Calculated properties

compound; symmetry; system; method; remark; result; lab value
ordered WSe1.5Te0.5; Imm2, No. 44; -1.2% biaxial strain parallel to (010); PBE+D3(BJ); -; calculated minimum direct energy gap 0.917 eV; -
Co; Im-3m, No. 229; -; PBEsol; -; magnetic moment per atom 1.74 Bohr magnetons per atom; saturation moment per atom 1.41 μB (bcc)
AlCNi3; Pm-3m, No. 221; -; PBE; -; volume 10.7 A^3/atom; -
zinc-blende Si0.5Ge0.5; -; -; B3LYP; -; calculated minimum direct energy gap 3.099 eV; -
CoFe6; C2/m, No. 12; -; EAM (force field); -; volume 11.6 A^3/atom; -
IrPtSi2; Pmn21; -; PBE; -; formation energy -0.73 eV atom⁻¹; -
In2AuCl3; P-3m1; -; HSEsol; -; calculated energy band gap 1.76 eV; -
beta-AsLiSe2; -; -; PET-OMAD-S (machine-learned potential); -; formation energy -0.56 eV atom⁻¹; -
Br4MgMn; -; freestanding sheet; PBEsol; -; magnetic moment per atom 0.83 Bohr magnetons per atom; -
α-CsI3Sn; Pm-3m, No. 221; -1.6% [001] uniaxial strain; PW91; -; "E(ε) − E(0) 1.541 meV/atom; longitudinal stress in uniaxial tension (+) or compression (−) -0.627 GPa"; -
O6PbSrTi2; Pmm2, No. 25; at a pressure of 8 GPa; PBE; -; "cell length a 3.891 Å; b lattice parameter 7.791 Å; unit-cell edge length c 3.940 Å; mass per unit volume 6.764 g cm⁻³; avg. NN distance r_NN 2.043 Å; minimum distance from Ti to its nearest neighbors 1.848 Å"; -
NiPtV; C2/c, No. 15; +1.2% biaxial strain parallel to (001); PBE; -; near-Fermi-level density of states (DOS, window half-width ≈ 0.2 eV) 0.774 states/eV per atom; -
ordered PbSe0.5Te0.5; R-3m, No. 166; +1% biaxial strain parallel to (0001); LDA; -; calculated minimum direct energy gap 0.414 eV; unstrained PbSe0.5Te0.5 (alloy, Fm-3m): band gap 0.3 eV (300 K, optical gap)
TaNbW2; C2/m; -; PBEsol; -; volume 16.5 A^3/atom; -
NbO6RuSr2; P4/mmm, No. 123; +3% biaxial strain parallel to (001); PBE; -; calculated energy band gap 0.00 eV; -
CdHfO3; Cm, No. 8; -; r2SCAN; doubtful: it includes the strain energy of another functional's geometry; formation energy -2.66 eV atom⁻¹; -